Computed values

At the hybrid DFT (HSE06) level, the neutral O vacancy (next to 2 Fe and 2 Ni) in inverse spinel Fe2NiO4 (Imma, no. 74) (28-atom cell) (remark: doubtful) shows a theoretical largest E_g near the Fermi energy of 0.899 eV. According to HSEsol, a Sb-for-vanadium substitution in strontium vanadium oxide SrVO3 (P21/m, no. 11) (1 in 6) (remark: doubtful) has a theoretical largest E_g near the Fermi energy of 1.471 eV. According to hybrid DFT (HSE06), a Ge-for-Te substitution in chalcopyrite GaCuTe2 (1 in 16) has a theoretical largest E_g near the Fermi energy of 0.788 eV and a theoretical gap between the highest occupied and lowest unoccupied levels of 0.000 eV. When undoped GaCuTe2 (I-42d) is measured, the band gap is 1.24 eV (at about 300 K). According to HSE12, CuScCaS2Te (Cmcm, no. 63) has a theoretical largest E_g near the Fermi energy of 1.082 eV and a theoretical gap between the highest occupied and lowest unoccupied levels of 1.082 eV.